First-principles data

Q: What does r2SCAN give for Pb2SO4F2 (#15)?
A: The ΔHf is -1.92 eV/atom.

Q: What does rev-vdW-DF2 give for ordered GeBr0.5Cl3.5 (#6)?
A: The ΔHf is -0.97 eV/atom.

Task: estimate the r2SCAN+rVV10, averaged at 300 K result for AgNO3·H2O (#5).
Answer: average hole effective mass 4.67 m_0

Q: What does r2SCAN+rVV10 give for Mg3P2 (R-3c)?
A: The mean atomic volume is 20.6 Å^3/atom.
Experiment gives Mg3P2 (Pn-3m) a volume of 20.75 Å³/atom (diffraction).

Q: What does derived from perturbation theory for the dielectric response (r2SCAN) give for GaTeCl (#58)?
A: The largest minus intermediate principal index of refraction is 0.210.

Q: What does r2SCAN+rVV10 give for avogadrite (KBF4) (Pnma)?
A: The mean atomic volume is 12.9 Å^3/atom.
As measured, it has a volume of 13.90 Å³/atom (diffraction).

Task: estimate the r2SCAN result for NaCaCN5 (#10).
Answer: mean atomic volume 14.4 Å^3/atom

Task: estimate the r2SCAN+rVV10 result for Lu5Sr2As5 (#139).
Answer: ΔHf -1.39 eV/atom

Q: What does HSE06 give for VCs3S4 (#62)?
A: The calculated band gap is 2.88 eV.

Task: estimate the r2SCAN+rVV10 result for CsBrF2 (#12).
Answer: net spin moment 0.00 μB per atom

Q: What does HSE06 give for BaC4O4 (#140)?
A: The calculated direct gap Eg^dir is 4.28 eV, the density is 3.25 g/cm3 and the formation energy ΔEcp relative to the most competing phases is 318 meV/atom.

Q: What does PBEsol give for Al2SrSiP (#156)?
A: The line resistivity at 8 nm linewidth and 300 K (square cross-section) is 35.4 μΩ cm.

Task: estimate the r2SCAN result for Y5PdTe4 (I4/m).
Answer: integrated solar absorptance A_sol of an optically flat surface 62 %, −ε1/ε2 at 633 nm 0.00, reflectivity at 633 nm 30 %, luminous transmittance in daylight (10 nm film) 53 %, polarization contrast in reflectance at 633 nm 4 points and second-highest principal plasma energy divided by the highest 1

Q: What does r2SCAN give for PdMg4Ca (#63)?
A: The frequency of the softest optical mode at the Brillouin-zone center is 58 cm^-1 and the highest Γ-point phonon frequency without LO–TO splitting is 278 cm^-1.

Q: What does r2SCAN+rVV10 give for BeCuKSiSe4 (#40)?
A: The net spin moment is 0.00 μB per atom.

Task: estimate the PBEsol result for AlB2-type ZrB2.
Answer: ΔHf -1.08 eV/atom
Measurements on ZrB2 (P6/mmm) find a formation enthalpy of -324 kJ/mol (298 K).

Task: estimate the r2SCAN result for Pb2BO3F (#8).
Answer: static k value 38.9

Task: estimate the r2SCAN result for BiPd2Pr (#225).
Answer: mean atomic volume 21.8 Å^3/atom

Task: estimate the r2SCAN result for ZrGa2Al (I4/mmm).
Answer: room-temperature resistivity 12.1 μΩ cm

Task: estimate the a model fitted to full electron-phonon transport (PBEsol, on bands fitted to HSE06's, with spin-orbit coupling) result for Zn2SrP2 (#164) (carriers: both).
Answer: p-type PF_max (averaged over directions, model fitted to full electron-phonon matrix elements) 12 μW/(cm K²)

Q: What does r2SCAN give for KAg2As (P4/nmm)?
A: The optical dielectric constant is 8.02, the frequency of the softest optical mode at the Brillouin-zone center is 39 cm^-1 and the ω_max(Γ) with LO–TO splitting is 234 cm^-1.

Task: estimate the r2SCAN with independent particles and HSE06's gap, where absorption reaches 1 per μm result for Ba2NiO3 (Immm) (gap: HSE06, wavelength: 589, thickness: 500) (remark: by direct transitions alone, 0.83 eV above the indirect gap).
Answer: photon energy at α = 1 × 10⁴ cm⁻¹ 3.37 eV

Task: estimate the HSE06+D3 result for ScSeBr (Cmcm).
Answer: ΔHf -1.93 eV/atom

Task: estimate the r2SCAN result for Mo3ThK2O12 (#15) (window: 120 400) (remark: with a line 82% as strong at 340 cm⁻¹).
Answer: position of the strongest Raman peak between 120 and 400 cm⁻¹ 316 cm^-1